We ran r2SCAN, harmonic on LiTiO2 (P-4m2) and found that its top of the phonon spectrum by r2SCAN is 672 cm⁻¹, its lowest phonon among the waves that double the cell (negative if imaginary) by r2SCAN is 97 cm⁻¹, its ratio of the lowest phonon gap's upper edge to its lower (1 if there is no gap) by r2SCAN is 1 and its harmonic heat capacity per volume at 298 K by r2SCAN is 3.53 MJ/(m³·K). When the (110) surface of Be2GeO4 (I-42d) is calculated with r²SCAN, the surface energy is 1.14 J/m2. We ran r²SCAN on PaOs2 (Cmc21) and found that its energy of formation is -0.33 eV/atom. When iron iridium boride (Fe2IrB) (I-4, tetragonal) is calculated with r²SCAN, the energy of formation is -0.17 eV/atom. We ran strained cells' stresses (r2SCAN) on RbBaYWO6 (P42/mmc) and found that its longitudinal modulus, as AMSET was given it is 260 GPa. Experimentally, ZrOS (P213) has a volume of 15.40 Å³/atom (diffraction). We ran HSE on ZrOS (R-3m, rhombohedral) and found that its volume is 18.4 Å³/atom. We ran r2SCAN+D4 on the CdSb2Se2S2 (001) surface (Pnma, orthorhombic) and found that its ionization energy is 5.94 eV. When Ru4ZnSi3 (P-4m2) is calculated with r²SCAN, the density is 9.19 g/cm³, the energy above competing phases is 5 meV/atom, the cohesive energy is 5.63 eV/atom and the states at Fermi level is 0.36 per eV per atom. When BaMg(O2)2 (P4/mmm, tetragonal) is calculated with rev-vdW-DF2, the net moment is 0.00 μB/atom. We ran r2SCAN+rVV10 on Li2BiSbSe4 (P2/m, monoclinic) and found that its energy of formation is -0.77 eV/atom. We ran G₀W₀@r2SCAN on thallium barium lead oxide (TlBa2PbO6) (C2/m, monoclinic) and found that its narrowing of the bands at the Fermi level by G0W0 from r2SCAN is -3 %, its occupied bandwidth by G0W0 from r2SCAN is 8.75 eV and its quasiparticle weight Z at the Fermi level by G0W0 from r2SCAN is 0.54. We ran r²SCAN on BeAl2SiN4 (I-4) and found that its net moment is 0.00 μB/atom.